lithium indium oxide (space group I4_1/amd), (001) biaxial strain, ε∥ = +2%, ε⊥ = 0 by WC -> calculated Eg (direct) 2.308 eV
LaNi2P2 (space group I4/mmm) by r2SCAN -> ΔEf -1.06 eV atom⁻¹
ScGaN2 (space group R-3m) by PBEsol -> calculated Eg (direct) 2.826 eV
wurtzite zinc oxide (space group P6_3mc), +0.75% (0001) biaxial strain by PET-OMat-S+D3(BJ) (machine-learned potential) -> E(ε) − E(0) 0.869 meV atom⁻¹, average in-plane stress (σxx + σyy)/2 (tensile > 0) 1.519 GPa
TiNb2N3 (space group P-6m2) by MACE-MPA-0 (machine-learned potential) -> softest optical mode frequency at q = 0 (negative if unstable) 139.9 cm⁻¹
δ-Al3Ni2 (space group P-3m1) by PBEsol -> electrical resistivity at 300 K 5.2 μΩ cm
antifluorite lithium sulfide, +1.2% (111) biaxial strain by PBE -> conduction-band effective mass 0.40 m_e
YCuAs2 (space group P4/nmm) by LDA -> ΔEf -0.90 eV atom⁻¹
Li2CuSn (space group F-43m) by PBEsol -> compression modulus 59 GPa
Au4BiPb (space group F-43m) by revPBE -> density of states N(E) averaged over approximately EF ± 0.4 eV 0.315 states/eV per atom
TiWC (space group P3m1) by r2SCAN+SOC -> ΔEf -0.55 eV atom⁻¹
HfSiC2 (space group R3m), +2% uniaxial strain along [0001] by PBEsol (remark: doubtful) -> conduction-band effective mass 0.63 m_e
Hg3Sb2 (space group P-3m1) by PBEsol (remark: doubtful) -> cell volume per atom 26.6 Å³/atom
TaMo2CN2 (space group P-6m2) by r2SCAN -> ρph(300 K) in the ab plane 17.10 μΩ cm, phonon-induced electrical resistivity in the c direction at 300 K 15.14 μΩ cm, electron-phonon interaction constant lambda 0.308, electronic mean free path at T = 300 K 9.444 nm
Na2HI (space group P4/mmm) by PBE -> cell volume per atom 28.2 Å³/atom
copper(I) phosphide (space group P6_3/mmc) by PBEsol -> cell volume per atom 12.4 Å³/atom; vs lab value: Cu3P (P63cm): volume = 12.61 Å³/atom (diffraction)